Simulation summary

BiSbS3 [R3m, No. 160], two-dimensional crystal, 3-layer slab | PBE+D3(BJ) (remark: doubtful) | ionization potential: 5.71 eV
low cristobalite (SiO2), (001) slab, 5.3 Å thick | LDA | ionization potential: 8.23 eV [experiment: SiO2 (amorphous): ionisation energy 9.4 eV]
B2 YCu(110) surface, 7.3 Å thick | PBE | DOS within ~0.2 eV of E_F: 0.862 states/eV per atom
Sr2AuC [Cmcm], (001) surface, 7.5 Å film | PBEsol | surface energy per unit area: 0.59 J m-2
Pb3Cd2Te5 [C2/m], (100) surface, 19.2 Å film | PBEsol | calculated band-gap energy: 0.41 eV
hcp Co | PBE (remark: doubtful) | average v_F: 3.325 10⁵ m/s
GeSi6 [Cm, No. 8], neutral Ge vacancy (VGe) (site 1 of 2), Si-rich environment, 42 atoms per supercell | LDA (remark: doubtful: it includes the strain energy of another functional's geometry) | formation enthalpy: 3.47 eV
ordered AlSb0.2P0.4As0.4 [P1, No. 1] | PBEsol (remark: doubtful) | conduction-band effective mass: 0.32 m_e
WTaO4 [P-421m, No. 113], neutral O vacancy (VO) (next to 2 Ta and 1 W), 24-atom host supercell | revPBE | DOS within ~0.4 eV of E_F: 0.376 states/eV per atom
ordered CuAl0.5Ga0.5O2(11-20) surface [P-3m1, No. 164], 4.4 Å thick | PBE | mean nearest-neighbor separation: 1.832 Å | film thickness measured between the outermost atomic centers: 3.121 Å | shortest interatomic distance: 1.768 Å
CoNiSi4 [C2/m] | PET-OMat-S (machine-learned potential) | average volume per atom: 13.0 Å^3/atom
Ge2ScBiSb2Te8 [R3m, No. 160] | rev-vdW-DF2 (remark: doubtful: the cell and its end members may not have kept one structure) | mixing enthalpy with respect to R3m GeBiSbTe4 and R3m GeScSbTe4: 5.747 meV/atom
TaRu3 [Pm-3m], neutral Ru vacancy, 32-atom cell, Ta-rich | PET-MAD-S 1.6 (machine-learned potential) | formation enthalpy: 1.87 eV
NiAs-type CrSb(10-10) surface, 10.4 Å thick | PBEsol | calculated band-gap energy: 0.00 eV [experiment: bulk CrSb (P63/mmc): band gap 0 eV (metallic, no gap)]
CaSO4(110) surface [F-43m, No. 216], 6.0 Å thick | PBE | calculated lowest direct band-gap energy E_dir: 5.096 eV
CoAgAl2 [P4mm] | PBEsol | DOS within ~0.2 eV of E_F: 0.447 states/eV per atom | average v_F: 4.461 10⁵ m/s | DOS spin polarization near E_F: -13.69 % | largest local magnetic moment (spin contribution): 0.769 μB